As measured, Ca2Fe2O5 (Pnma) has a = 5.39, b = 14.68, c = 5.64 Å (diffraction, on the paper's own axes). r2SCAN+D3 gives Ca₂Fe₂O₅ in #62 a cell length a of 5.406 Å, a cell parameter along the b axis of 14.637 Å and a unit-cell parameter c of 5.559 Å. When NaBrO3 (P213) is measured, the Debye temperature is 247 K. HSE06 hybrid DFT gives NaBrO₃ in #198 a θ_D of 302 K. Experimentally, Ba2In2Se5 (Pbca) has a volume of 30.57 Å³/atom (diffraction). DFT (PBEsol) gives Ba₂In₂Se₅ in #61 a mean atomic volume of 30.1 Å³/atom. As measured, CdCr2Se4 (Fd-3m) has a saturation moment per atom of 0.849 μB (spinel, single crystal, 4.2 K, flux grown). revPBE gives CdCr₂Se₄ spinel a magnetization M of 0.86 Bohr magnetons per atom. r2SCAN+D4 gives YbAl2 in Fd-3m a mean atomic volume of 19.8 Å³/atom. When CdGa2S4 (I-4) is measured, the volume is 22.37 Å³/atom (diffraction). r2SCAN0 gives defect chalcopyrite CdGa₂S₄ a mean atomic volume of 22.7 Å³/atom. Experiment gives Mn7SiO12 (I41/acd) a = 9.426, c = 18.696 Å (diffraction). BLYP gives Mn₇SiO₁₂ in #142 a cell length a of 9.621 Å and a unit-cell parameter c of 18.899 Å. In experiments on Pb4Ga4GeS12 (P-421c), the volume is 23.43 Å³/atom (293 K, diffraction). DFT-LDA gives Pb₄Ga₄GeS₁₂ in #114 a mean atomic volume of 22.1 Å³/atom.